First-principles data

Calculations on cubic RhNiAl2 (space group Fm-3m) with r²SCAN yield a lattice parameter a of 5.864 Å, a theoretical density of 7.100 g/cm3 and a nearest-neighbor distance averaged over all atoms of 2.539 Å.
With r²SCAN, we obtain for tetragonal FeAlGe (space group P4/nmm) a lattice parameter a of 3.941 Å, a unit cell dimension c of 5.443 Å, a theoretical density of 6.107 g/cm3, a nearest-neighbor distance averaged over all atoms of 2.438 Å and a shortest interatomic distance involving Fe of 2.424 Å.
Calculations on orthorhombic MnCoSi (space group Pnma) with GGA-PBEsol yield a lattice parameter a of 5.618 Å, a cell parameter along the b axis of 3.614 Å, a unit cell dimension c of 6.806 Å, a theoretical density of 6.823 g/cm3, a nearest-neighbor distance averaged over all atoms of 2.315 Å and a shortest center-to-vertex distance in the Si coordination polyhedron of 2.238 Å. Measurements on it find a = 5.835 Å (powder, Guinier X-ray diffraction, on the paper's own axes).
With GGA-PBEsol, we obtain for cubic BaSrLaFeO6 (space group F-43m) (remark: not the ground state) a lattice parameter a of 8.279 Å, a theoretical density of 6.036 g/cm3 and a nearest-neighbor distance averaged over all atoms of 2.111 Å.
With r²SCAN, we obtain for hexagonal Fr3Bi (space group P63/mmc) a lattice parameter a of 6.877 Å, a unit cell dimension c of 12.19 Å, a theoretical density of 5.843 g/cm3 and a nearest-neighbor distance averaged over all atoms of 4.007 Å.
Calculations on orthorhombic TiRu3Al5 (space group Imm2) (pressure: 2.5 GPa) with r²SCAN yield a lattice parameter a of 4.168 Å, a cell parameter along the b axis of 12.16 Å, a unit cell dimension c of 5.833 Å, a theoretical density of 5.459 g/cm3, a nearest-neighbor distance averaged over all atoms of 2.496 Å and a shortest center-to-vertex distance in the Ti coordination polyhedron of 2.472 Å.
Calculations on Ca2In (space group Cmcm) (at 4.5 GPa) with r²SCAN (remark: doubtful: the cell's symmetry or starting geometry may have kept it from a lower structure) yield a lattice parameter a of 3.624 Å, a cell parameter along the b axis of 17.95 Å, a unit cell dimension c of 5.304 Å, a theoretical density of 3.754 g/cm3, a nearest-neighbor distance averaged over all atoms of 3.215 Å and a shortest center-to-vertex distance in the In coordination polyhedron of 3.205 Å.
Calculations on orthorhombic SNF3 (space group Pnma) with HSE06+D3 (remark: doubtful: two programs disagree under rev-vdW-DF2) yield a lattice parameter a of 7.218 Å, a cell parameter along the b axis of 6.185 Å and a unit cell dimension c of 6.851 Å.